DFT results

When ZrNbN (P4/nmm) is calculated with r²SCAN, the mean linear thermal expansion at 300 K in the full quasi-harmonic approximation by r2SCAN is 5.6 10⁻⁶/K and the share of the positive part of the expansion at 300 K that modes with a negative Grüneisen parameter cancel, by r2SCAN is 0.00 %.
We ran r²SCAN+rVV10 on WBi₆O₁₂ (R3̄) and found that its mean linear thermal expansion at 300 K in the full quasi-harmonic approximation by r2SCAN is 9.3 10⁻⁶/K, its share of the positive part of the expansion at 300 K that modes with a negative Grüneisen parameter cancel, by r2SCAN is 2 %, its lowest thermal expansion in any direction at 300 K by r2SCAN is 6.2 10⁻⁶/K and its highest thermal expansion in any direction at 300 K by r2SCAN is 13.1 10⁻⁶/K.
We ran r²SCAN on Ti₄MgN₅ (I4/m) and found that its mean linear thermal expansion at 300 K in the full quasi-harmonic approximation by r2SCAN is 8.1 10⁻⁶/K and its share of the positive part of the expansion at 300 K that modes with a negative Grüneisen parameter cancel, by r2SCAN is 0.00 %.
We ran r²SCAN on Sn₂Hf₄CN (P3̄m1) and found that its mean linear thermal expansion at 300 K in the full quasi-harmonic approximation by r2SCAN is 8.8 10⁻⁶/K and its share of the positive part of the expansion at 300 K that modes with a negative Grüneisen parameter cancel, by r2SCAN is 0.00 %.
When Hf₇Sr₂O₁₆ (R3̄) is calculated with r²SCAN, the mean linear thermal expansion at 300 K in the full quasi-harmonic approximation by r2SCAN is 7.1 10⁻⁶/K and the share of the positive part of the expansion at 300 K that modes with a negative Grüneisen parameter cancel, by r2SCAN is 0.00 %.
When Ti2In2N (R-3m) is calculated with r²SCAN, the mean linear thermal expansion at 300 K in the full quasi-harmonic approximation by r2SCAN is 10.0 10⁻⁶/K, the share of the positive part of the expansion at 300 K that modes with a negative Grüneisen parameter cancel, by r2SCAN is 0.00 %, the lowest thermal expansion in any direction at 300 K by r2SCAN is 8.0 10⁻⁶/K and the highest thermal expansion in any direction at 300 K by r2SCAN is 12.7 10⁻⁶/K.
When Y₂SbSe (Pmmn) is calculated with r²SCAN+rVV10, the mean linear thermal expansion at 300 K in the full quasi-harmonic approximation by r2SCAN is 12.2 10⁻⁶/K and the share of the positive part of the expansion at 300 K that modes with a negative Grüneisen parameter cancel, by r2SCAN is 0.00 %.
We ran r²SCAN on Sn₃BaO₄ (P6̄2c) and found that its mean linear thermal expansion at 300 K in the full quasi-harmonic approximation by r2SCAN is 16.8 10⁻⁶/K, its share of the positive part of the expansion at 300 K that modes with a negative Grüneisen parameter cancel, by r2SCAN is 0.00 %, its lowest thermal expansion in any direction at 300 K by r2SCAN is 11.0 10⁻⁶/K and its highest thermal expansion in any direction at 300 K by r2SCAN is 17.6 10⁻⁶/K.
We ran r²SCAN+rVV10 on B₆As (R3̄m) and found that its mean linear thermal expansion at 300 K in the full quasi-harmonic approximation by r2SCAN is 3.2 10⁻⁶/K and its share of the positive part of the expansion at 300 K that modes with a negative Grüneisen parameter cancel, by r2SCAN is 1 %. As measured, it has a linear thermal expansion coefficient of 5.1 10⁻⁶/K (298 to 1280 K, synchrotron X-ray powder diffraction).
When Ti6Ge5 (Ibam) is calculated with r²SCAN, the mean linear thermal expansion at 300 K in the full quasi-harmonic approximation by r2SCAN is 10.8 10⁻⁶/K, the share of the positive part of the expansion at 300 K that modes with a negative Grüneisen parameter cancel, by r2SCAN is 0.00 %, the lowest thermal expansion in any direction at 300 K by r2SCAN is 5.8 10⁻⁶/K and the highest thermal expansion in any direction at 300 K by r2SCAN is 15.8 10⁻⁶/K.
When rock-salt ScSb (Fm3̄m) is calculated with r²SCAN+rVV10, the mean linear thermal expansion at 300 K in the full quasi-harmonic approximation by r2SCAN is 10.9 10⁻⁶/K and the share of the positive part of the expansion at 300 K that modes with a negative Grüneisen parameter cancel, by r2SCAN is 1 %.
We ran r²SCAN on Ti3SiN (Cmcm) and found that its mean linear thermal expansion at 300 K in the full quasi-harmonic approximation by r2SCAN is 7.3 10⁻⁶/K and its share of the positive part of the expansion at 300 K that modes with a negative Grüneisen parameter cancel, by r2SCAN is 0.00 %.
When CoMn (Pm3̄m) is calculated with r²SCAN, the mean linear thermal expansion at 300 K in the full quasi-harmonic approximation by r2SCAN is 9.4 10⁻⁶/K and the share of the positive part of the expansion at 300 K that modes with a negative Grüneisen parameter cancel, by r2SCAN is 0.00 %.
We ran r²SCAN+rVV10 on Pt₄La₃Ca₃ (R3̄) and found that its mean linear thermal expansion at 300 K in the full quasi-harmonic approximation by r2SCAN is 12.9 10⁻⁶/K and its share of the positive part of the expansion at 300 K that modes with a negative Grüneisen parameter cancel, by r2SCAN is 0.00 %.
We ran r²SCAN on scheelite-type MoSrO₄ and found that its mean linear thermal expansion at 300 K in the full quasi-harmonic approximation by r2SCAN is 13.0 10⁻⁶/K, its share of the positive part of the expansion at 300 K that modes with a negative Grüneisen parameter cancel, by r2SCAN is 0.00 %, its lowest thermal expansion in any direction at 300 K by r2SCAN is 8.7 10⁻⁶/K and its highest thermal expansion in any direction at 300 K by r2SCAN is 19.1 10⁻⁶/K. Experimentally, it has a linear thermal expansion coefficient of 11.5 10⁻⁶/K (powder, 298 to 1273 K, high-temperature X-ray diffraction).
When Ta₂ZrC₃ (P3̄m1) is calculated with r²SCAN, the mean linear thermal expansion at 300 K in the full quasi-harmonic approximation by r2SCAN is 6.0 10⁻⁶/K and the share of the positive part of the expansion at 300 K that modes with a negative Grüneisen parameter cancel, by r2SCAN is 0.00 %.
We ran r²SCAN on PtSr₄O₆ (R3̄c) and found that its mean linear thermal expansion at 300 K in the full quasi-harmonic approximation by r2SCAN is 12.4 10⁻⁶/K and its share of the positive part of the expansion at 300 K that modes with a negative Grüneisen parameter cancel, by r2SCAN is 0.00 %.
We ran r²SCAN on AlGa₃N₄ (Pm) and found that its mean linear thermal expansion at 300 K in the full quasi-harmonic approximation by r2SCAN is 3.7 10⁻⁶/K and its share of the positive part of the expansion at 300 K that modes with a negative Grüneisen parameter cancel, by r2SCAN is 0.00 %.
We ran r²SCAN on Ga₃In₂Y₃O₁₂ garnet and found that its mean linear thermal expansion at 300 K in the full quasi-harmonic approximation by r2SCAN is 7.4 10⁻⁶/K and its share of the positive part of the expansion at 300 K that modes with a negative Grüneisen parameter cancel, by r2SCAN is 0.00 %.
When NiTiAs₂ (Pnma) is calculated with r²SCAN, the mean linear thermal expansion at 300 K in the full quasi-harmonic approximation by r2SCAN is 13.2 10⁻⁶/K and the share of the positive part of the expansion at 300 K that modes with a negative Grüneisen parameter cancel, by r2SCAN is 0.00 %.
We ran r²SCAN on pyroxene ZnCaGe₂O₆ and found that its mean linear thermal expansion at 300 K in the full quasi-harmonic approximation by r2SCAN is 10.6 10⁻⁶/K and its share of the positive part of the expansion at 300 K that modes with a negative Grüneisen parameter cancel, by r2SCAN is 0.00 %.
We ran r²SCAN on VTiN (P4/nmm) and found that its mean linear thermal expansion at 300 K in the full quasi-harmonic approximation by r2SCAN is 6.1 10⁻⁶/K, its share of the positive part of the expansion at 300 K that modes with a negative Grüneisen parameter cancel, by r2SCAN is 0.00 %, its lowest thermal expansion in any direction at 300 K by r2SCAN is 4.7 10⁻⁶/K and its highest thermal expansion in any direction at 300 K by r2SCAN is 8.3 10⁻⁶/K.
We ran r²SCAN on TiNiIr2 (P4/mmm) and found that its mean linear thermal expansion at 300 K in the full quasi-harmonic approximation by r2SCAN is 7.9 10⁻⁶/K and its share of the positive part of the expansion at 300 K that modes with a negative Grüneisen parameter cancel, by r2SCAN is 0.00 %.
When BiSr₂KF₈ (I4/mmm) is calculated with r²SCAN, the mean linear thermal expansion at 300 K in the full quasi-harmonic approximation by r2SCAN is 23.2 10⁻⁶/K and the share of the positive part of the expansion at 300 K that modes with a negative Grüneisen parameter cancel, by r2SCAN is 0.00 %.